Crystal & Symmetry & experiment & Method & Remark & Result \\
\hline
Dy$_{2}$Ge$_{2}$O$_{7}$ & P4$_{1}$2$_{1}$2 & - & PBEsol & 4f levels left out & computed E$_{g}$^dir 3.84 eV \\
tetragonal BaO2 & I4/mmm & - & r2SCAN+U+rVV10 & - & computed E$_{g}$^dir 2.63 eV \\
HgO & Pnma & density = 11.14 g/cm³ (298 K) & HSE06 & - & computed E$_{g}$^dir 3.20 eV; D$_{calc}$ 9.97 g cm⁻³ \\
Al$_{2}$MgTe$_{4}$ & I-4 & - & HSE06 & - & computed E$_{g}$^dir 2.98 eV; computed band gap in the presence of spin-orbit coupling 2.65 eV \\
O$_{5}$Ta$_{2}$ & Pmmn & O5Ta2 (Amm2): band gap = 4.0 eV (powder, diffuse reflectance); O5Ta2 (orthorhombic): density = 8.02 g/cm³ (theoretical density); O5Ta2 (phase not stated): band gap = 4.0 eV (approximate) & HSE06 & - & computed E$_{g}$^dir 4.58 eV; computed band gap in the presence of spin-orbit coupling 3.90 eV; D$_{calc}$ 7.61 g cm⁻³; decomposition energy (negative if stable) -114 meV/atom \\
Mg$_{5}$O$_{9}$Zn$_{4}$ & C2/m & - & HSE06 & - & computed E$_{g}$^dir 4.58 eV \\
AgCuAuTaTe4 & P-42m & - & HSE06 & - & computed E$_{g}$^dir 1.71 eV; computed band gap in the presence of spin-orbit coupling 1.36 eV \\
CaFe$_{3}$O$_{12}$Ti$_{4}$ & Im-3 & - & r2SCAN+U & - & computed E$_{g}$^dir 1.60 eV \\
GaI$_{3}$V & Cmcm & - & HSE06 & - & computed E$_{g}$^dir 3.05 eV \\
H$_{2}$NiO$_{3}$ & P2$_{1}$2$_{1}$2$_{1}$ & - & r2SCAN+U & - & computed E$_{g}$^dir 1.80 eV \\
K$_{2}$O$_{9}$Si$_{4}$ & R3m & - & HSE06 & - & computed E$_{g}$^dir 5.68 eV \\
Ba$_{2}$CaH$_{2}$O$_{2}$ & I4/mmm & - & HSE06 & - & computed E$_{g}$^dir 4.61 eV; computed band gap in the presence of spin-orbit coupling 4.14 eV; D$_{calc}$ 4.25 g cm⁻³; decomposition energy (negative if stable) 56 meV/atom \\
AlCs$_{2}$InO$_{4}$ & C222$_{1}$ & - & HSE06 & - & computed E$_{g}$^dir 4.48 eV; computed band gap in the presence of spin-orbit coupling 4.48 eV; D$_{calc}$ 5.07 g cm⁻³; decomposition energy (negative if stable) 27 meV/atom \\
BO$_{4}$Pa & Amm2 & - & HSE06 & - & computed E$_{g}$^dir 5.03 eV \\
LaMgO$_{6}$PbTa & R3 & - & HSE06 & - & computed E$_{g}$^dir 4.74 eV; computed band gap in the presence of spin-orbit coupling 4.43 eV \\
NaTaTe2 & P31m & - & HSE06 & - & computed E$_{g}$^dir 0.97 eV; computed band gap in the presence of spin-orbit coupling 0.86 eV \\
Ga$_{2}$MoO$_{6}$ & P4$_{2}$/mnm & - & HSE06 & - & computed E$_{g}$^dir 2.00 eV \\
Si$_{9}$Sn & P2/c & - & HSE06 & - & computed E$_{g}$^dir 1.16 eV; computed band gap in the presence of spin-orbit coupling 1.01 eV \\
BaGa$_{2}$Se$_{2}$Te$_{2}$ & Cccm & - & HSE06 & - & computed E$_{g}$^dir 1.92 eV \\
BiLu$_{3}$S$_{6}$ & P2$_{1}$/m & - & HSE06 & - & computed E$_{g}$^dir 2.27 eV \\
CoIn$_{2}$S$_{4}$ thiospinel & - & - & HSE06 & - & computed E$_{g}$^dir 1.98 eV \\
SrZn15SeS15 & Pc & - & r2SCANh & - & computed E$_{g}$^dir 3.16 eV; decomposition energy (negative if stable) 31 meV/atom \\
CdCl$_{2}$ & R-3m & band gap = 6.4 eV (single crystal, near-normal-incidence reflectance) & r2SCAN+rVV10 & - & computed E$_{g}$^dir 4.33 eV \\
KNbO$_{6}$Te & Ima2 & - & HSE06 & - & computed E$_{g}$^dir 4.57 eV; D$_{calc}$ 4.35 g cm⁻³; decomposition energy (negative if stable) -72 meV/atom \\
Be4PaN4 & P4/nbm & - & HSE06 & - & computed E$_{g}$^dir 1.75 eV \\
BaSrTiGeO6 & F-43m & - & HSE06 & - & computed E$_{g}$^dir 4.31 eV; computed band gap in the presence of spin-orbit coupling 4.30 eV \\
Cs$_{4}$NbS$_{3}$Sb & R3m & - & HSE06 & - & computed E$_{g}$^dir 1.98 eV \\
Li$_{5}$SbTe & P4/mmm & - & HSE06 & - & computed E$_{g}$^dir 2.09 eV; computed band gap in the presence of spin-orbit coupling 1.15 eV \\
realgar (As$_{4}$S$_{4}$) & - & - & HSE06 & - & computed E$_{g}$^dir 2.55 eV \\
Al$_{2}$As$_{5}$CuSiSn & P1 & - & HSE06 & - & computed E$_{g}$^dir 1.45 eV; computed band gap in the presence of spin-orbit coupling 1.39 eV \\
Ce$_{2}$O$_{4}$Sr & P6$_{3}$/mmc & - & HSE06 & - & computed E$_{g}$^dir 2.15 eV; computed band gap in the presence of spin-orbit coupling 2.11 eV \\
CaSnO3 & R-3 & band gap = 4.4 eV (powder, optical absorption); CaSnO3 (perovskite type, Pnma): density = 5.572 g/cm³ (X-ray cell volume) & HSE06 & - & computed E$_{g}$^dir 5.13 eV; computed band gap in the presence of spin-orbit coupling 4.85 eV; D$_{calc}$ 5.14 g cm⁻³; decomposition energy (negative if stable) -10 meV/atom \\